Simulation summary

Within WC, the rhombohedral MgCd4Se3Te2 (11-20) surface (No. 160) (6.6 Å thin film) is found to have a valence band maximum below the vacuum level of 5.55 eV.

Within DFT (LDA), the (110) surface of LiAsSe2 (C2/m) (10.8 Å film) is found to have a valence band maximum below the vacuum level of 5.30 eV.

Within revPBE+D3(BJ), the orthorhombic BeZn2S2Se (010) surface (No. 44) (5.6 Å thin film) is found to have a valence band maximum below the vacuum level of 5.54 eV.

Within optB86b-vdW, a sheet of rhombohedral Hf2ZrS6 (No. 148) (layer count 1) is found to have a valence band maximum below the vacuum level of 6.49 eV.

the rhombohedral GeTe (11-20) surface (10.5 Å thin film) was studied in DFT-HSE06, where its valence band maximum below the vacuum level equals 5.15 eV.

Within rev-vdW-DF2, a sheet of orthorhombic InI (No. 63) (2 layers thick) is found to have a valence band maximum below the vacuum level of 4.96 eV.

A sheet of Sb2Se3 (Pnma) (2 layers) was studied in HSE06+D3(BJ), where its valence band maximum below the vacuum level equals 5.33 eV. When Sb2Se3 (orthorhombic, Pbnm setting, Pnma) is measured, the ionisation energy is 5.13 eV ((100) face, XPS valence band edge and secondary electron cut-off).

Within rev-vdW-DF2, a sheet of orthorhombic Cu2WS2Se2 (No. 42) (layer count 1) (remark: doubtful) is found to have a valence band maximum below the vacuum level of 5.67 eV.

A neutral S vacancy in a sheet of In2SeS (36-atom cell) was studied in HSE03, where its valence band maximum below the vacuum level equals 5.95 eV.

the trigonal ordered Mg0.5Zn0.5Se (11-20) surface (No. 156) (6.1 Å thin film) was studied in DFT-PBEsol, where its valence band maximum below the vacuum level equals 5.97 eV.

The (110) surface of beta-HgS (F-43m) (16.7 Å film) was studied in PBEsol+D3(BJ), where its valence band maximum below the vacuum level equals 5.62 eV. Experimentally, HgS (phase not stated) has an ionisation energy of 5.9 eV (photoelectric threshold).

Within DFT-PBEsol, the rhombohedral Al2CS (11-20) surface (No. 160) (10.4 Å thin film) is found to have a valence band maximum below the vacuum level of 4.82 eV.

Within DFT-PBE, the zincblende AlN (110) surface (7.8 Å thin film) is found to have a valence band maximum below the vacuum level of 5.46 eV. In experiments on AlN (P63mc), the ionisation energy is 9.5 eV (air-exposed epitaxial film, unchanged after sputter and anneal, synchrotron ARUPS).

Within DFT-HSE06, a sheet of trigonal Sc2Ge2Se5 (No. 164) (2 layers thick) is found to have a valence band maximum below the vacuum level of 6.00 eV.

the orthorhombic Ga2S2Se (100) surface (No. 44) (5.6 Å thin film) was studied in HSE06@PBE, where its valence band maximum below the vacuum level equals 6.65 eV.

A sheet of monoclinic TiSn2Se6 (No. 12) (layer count 1) was studied in DFT-r2SCAN, where its valence band maximum below the vacuum level equals 5.80 eV.

the monoclinic SiGe2N4 (010) surface (No. 11) (4.5 Å thin film) was studied in DFT-PBEsol, where its valence band maximum below the vacuum level equals 6.05 eV.

Within DFT-PBE, the tetragonal CaPbB4C4 (100) surface (No. 97) (8.1 Å thin film) is found to have a valence band maximum below the vacuum level of 4.51 eV.

Within DFT (LDA), the monoclinic Ga3AlN2P2 (010) surface (No. 8) (5.3 Å thin film) is found to have a valence band maximum below the vacuum level of 5.55 eV.

Within AM05, the (111) surface of C (Fd-3m) (14.4 Å film, hydrogen-capped) is found to have a valence band maximum below the vacuum level of 3.35 eV.

Within HSEsol, the rhombohedral NaCrSe2 (11-20) surface (No. 166) (7.6 Å thin film) is found to have a valence band maximum below the vacuum level of 5.10 eV.

Within DFT-HSE06, the (11-20) surface of Al2NP (P3m1) (5.2 Å film) is found to have a valence band maximum below the vacuum level of 5.88 eV.

Within DFT-PBE, the rhombohedral InGaNAs (11-20) surface (No. 160) (5.6 Å thin film) (remark: doubtful: the cell's symmetry or starting geometry may have kept it from a lower structure) is found to have a valence band maximum below the vacuum level of 4.70 eV.

Within DFT-r2SCAN, a sheet of orthorhombic BSb (No. 42) (3 layers thick) (remark: doubtful: the cells may differ in a second way, such as a distortion that only some of them made, so their differences needn't come from the stated change) is found to have a valence band maximum below the vacuum level of 5.03 eV.